Within GGA-PBEsol, Hg1 Pb1 Se1 Te1 in R3m is found to have a volume per atom of 36.0 Å³ per atom.
ZrCo₇ intermetallic in P-6m2 was studied in GGA-PBEsol, where its volume per atom equals 11.5 Å³ per atom.
C6 Fe1 P6 Si2 in P-31m was studied in rVV10, where its volume per atom equals 18.6 Å³ per atom.
Ba₂PdSe (barium palladium selenide) in R-3m was studied in r²SCAN, where its volume per atom equals 35.7 Å³ per atom.
C₁₀H₁₂Br₂CuN₄O₂ in P-1 (at 4 GPa) was studied in PET-OMat-S+D3(BJ) (machine-learned potential), where its volume per atom equals 8.8 Å³ per atom. Experimentally, C10H12Br2CuN4O2 (P-1) at ambient pressure has a volume of 10.84 Å³/atom (123 K, diffraction).
Within PET-OMat-S (machine-learned potential), RhCu₅ intermetallic in C2/m is found to have a volume per atom of 12.3 Å³ per atom.
Within HSE, Mg₃Pt₂Sn₂ intermetallic in R-3m is found to have a volume per atom of 19.1 Å³ per atom.
NiNbO₃ (nickel niobium oxide) in R-3c was studied in r²SCAN, where its volume per atom equals 11.1 Å³ per atom.
BiGa₃N₄ (bismuth gallium nitride) in Pmm2 was studied in PBEsol+D3(BJ), where its volume per atom equals 13.4 Å³ per atom.
BAl6P2As5 in Imm2 (-0.5% biaxial strain in the (001) plane) was studied in r²SCAN, where its volume per atom equals 20.7 Å³ per atom.
Within PET-OMat-S (machine-learned potential), S1 Se1 Zn2 in Cmc2₁ is found to have a volume per atom of 21.9 Å³ per atom.
Within GGA-PBEsol, In4Al3N2Sb5 in R3m is found to have a volume per atom of 26.3 Å³ per atom.